[SevenNet-0+D3(BJ) (machine-learned potential)] CaZnOSe (P63mc), on the lattice of CaZnOS (remark: without LO-TO splitting): highest-frequency Γ mode without LO–TO splitting = 601 cm-1
[PET-OMAD-S (machine-learned potential)] AuIn4AlSe8 (P-42m) (remark: without LO-TO splitting): highest-frequency Γ mode without LO–TO splitting = 353 cm-1
[PBEsol] CuBi2ReO6 (C2/m) (remark: without LO-TO splitting): highest-frequency Γ mode without LO–TO splitting = 755 cm-1
[N12] CuHg2AlSe4 (I-42m) (remark: without LO-TO splitting): highest-frequency Γ mode without LO–TO splitting = 333 cm-1
[HSE06] MgHgZn2Te4 (P3m1) (remark: without LO-TO splitting): highest-frequency Γ mode without LO–TO splitting = 271 cm-1
[PET-OMat-S (machine-learned potential)] Y3Pd2Al (P4/mmm) (remark: without LO-TO splitting): highest-frequency Γ mode without LO–TO splitting = 231 cm-1
[PBEsol] Fr2KTl3Cl6 (Amm2) (remark: without LO-TO splitting): highest-frequency Γ mode without LO–TO splitting = 166 cm-1
[PET-OMat-S (machine-learned potential)] MgRhPtAl (F-43m) (remark: without LO-TO splitting): highest-frequency Γ mode without LO–TO splitting = 328 cm-1
[PBEsol] LaCrSi2 (Cmcm) (remark: not the ground state; without LO-TO splitting): highest-frequency Γ mode without LO–TO splitting = 423 cm-1
[PBEsol] InGa2As3 (Pmm2) (remark: without LO-TO splitting): highest-frequency Γ mode without LO–TO splitting = 258 cm-1
[HSE06] KRb3Sr4Bi4 (I4mm), +3.6% biaxial strain in the (001) plane (remark: without LO-TO splitting): highest-frequency Γ mode without LO–TO splitting = 138 cm-1
[PBEsol] Ti2PdNiZn2In2 (P-4m2) (remark: without LO-TO splitting): highest-frequency Γ mode without LO–TO splitting = 254 cm-1
[PBEsol] VS2 (Pa-3) (remark: without LO-TO splitting): highest-frequency Γ mode without LO–TO splitting = 301 cm-1; vs lab value: VS2 (P-3m1): highest zone-centre phonon = 390 cm⁻¹ (powder, 5 K, far-infrared absorption in a CsI pellet)
[r2SCAN] KTlInTaSe4 (I222) (remark: without LO-TO splitting): highest-frequency Γ mode without LO–TO splitting = 275 cm-1
[MACE-MPA-0 (machine-learned potential)] In3Al2P2Bi3 (R3m) (remark: without LO-TO splitting): highest-frequency Γ mode without LO–TO splitting = 310 cm-1
[PBEsol] Rb2AgInBr4 (P2/m) (remark: without LO-TO splitting): highest-frequency Γ mode without LO–TO splitting = 119 cm-1